Computed values

In the lab, bulk MgSiN2 (wurtzite-type superstructure, orthorhombic, Pna21) shows a band gap of 5.6 eV (powder, X-ray absorption and emission spectroscopy). Within PBEsol, chalcopyrite MgSiN2 (110) (film thickness 8.1 Å) is found to have a computed band gap of 2.52 eV.

Within LDA, Cs2SiF6 (110) (Fm-3m, cubic) (film thickness 12.5 Å) is found to have a computed band gap of 6.45 eV.